## InBSb₂ (P-4m2, tetragonal)
PET-OMat-S (machine-learned potential) results
volume per atom: 27 Å³/atom

## Al₈CoY₂ (P4/mmm, tetragonal), at p = 5 GPa
PBE results
volume per atom: 17 Å³/atom

## tetragonal Mn2Sb (P4/nmm), -2.4% biaxial strain in the (001) plane
SevenNet-l3i5 (machine-learned potential) results
volume per atom: 16 Å³/atom
expt.: unstrained Mn2Sb (P4/nmm): volume 18.17 Å³/atom (diffraction)

## α-tungsten diphosphide, +1.5% [010] uniaxial strain
PET-MAD-S 1.6 (machine-learned potential) results
volume per atom: 15 Å³/atom
expt.: unstrained WP2 (C2/m): volume 14.60 Å³/atom (diffraction)

## CSi3 (R3)
PBE results
volume per atom: 15 Å³/atom

## copper dichloride (CuCl₂) (P4/mmm, tetragonal)
r²SCAN+D3(BJ) results
volume per atom: 25 Å³/atom
expt.: CuCl2 (C2/m): volume 21.92 Å³/atom (diffraction)

## ordered Ga₀.₂₅Al₀.₇₅ (C2/m, monoclinic), -3% (001) biaxial strain
PBE results
volume per atom: 17 Å³/atom

## Ba2SeS (P4/mmm), +2.4% biaxial strain in the (001) plane
PBEsol results
volume per atom: 35 Å³/atom